{"compound": "Hf4CN", "space_group": "I-4m2", "method": "r²SCAN", "volume [Å^3/atom]": 16.0}
{"compound": "Sc5AlN6", "space_group": "P2/m", "method": "GGA-PBEsol", "shear modulus (VRH average) [GPa]": 160.3, "Hill Young's modulus E_H [GPa]": 385.8, "VRH Poisson's ratio": 0.204, "v_L (polycrystal) [km/s]": 9.960, "transverse elastic wave velocity in the polycrystal [km/s]": 6.077, "Θ_D (elastic) [K]": 906.6}
{"compound": "PbSnSe2", "space_group": "P4/mmm", "system": "biaxial ε_∥ = -1.6%, (001) plane", "method": "PET-OMAD-S (machine-learned potential)", "volume [Å^3/atom]": 26.6}
{"compound": "NbW", "space_group": "Cmme", "method": "GGA-PBEsol", "bulk resistivity at room temperature [μΩ-cm]": 6.8}
{"compound": "Ba2SrMg", "space_group": "F-43m", "method": "LAK", "remark": "doubtful", "DOS near E_F (about ±0.2 eV) [states/eV per atom]": 0.863, "average band velocity magnitude at E_F [10⁵ m/s]": 2.525}
{"compound": "LiCdPTe4", "space_group": "I-4", "method": "DFT-LDA", "calculated smallest direct gap [eV]": 0.945}
{"compound": "In3O4I", "space_group": "P4/mmm", "system": "on the lattice of Bi3O4I", "method": "DFT-LDA", "calculated band-gap energy [eV]": 0.00}
{"compound": "PtSe", "space_group": "R3m", "method": "optB88-vdW", "volume [Å^3/atom]": 20.1}
{"compound": "NaMgBN2", "space_group": "I-4m2", "method": "PET-OMat-S (machine-learned potential)", "volume [Å^3/atom]": 15.1}
{"compound": "WZ indium(III) phosphide", "system": "-0.75% uniaxial strain parallel to [1-100]", "method": "GGA-PBEsol", "remark": "without LO-TO splitting", "highest optical phonon frequency at Γ [1/cm]": 327, "experimental value": "unstrained InP (zinc blende, F-43m): highest zone-centre phonon 305 cm⁻¹ (single crystal, 300 K, Raman scattering)"}
{"compound": "PbCd5S6", "space_group": "R3", "method": "SevenNet-0 (machine-learned potential)", "shear modulus (VRH average) [GPa]": 12.10, "Hill Young's modulus E_H [GPa]": 33.44, "single-crystal elastic constant C11 [GPa]": 64.76, "single-crystal elastic constant C12 [GPa]": 40.50, "single-crystal elastic constant C13 [GPa]": 37.85, "single-crystal elastic constant C33 [GPa]": 63.79}
{"compound": "Al3Sb2As", "space_group": "Cm", "method": "GGA-PBEsol", "lowest optical phonon frequency at Γ (imaginary shown as negative) [1/cm]": 45.37}